Calculated properties

GGA-PBE gives NaBeAs (P63/mmc) a volume of 19 Å³ per atom. Experimentally, it has a volume of 18.85 Å³/atom (diffraction).

GFN1-xTB (tight binding) gives C3GeTi4 (P-43m) a volume of 15 Å³ per atom.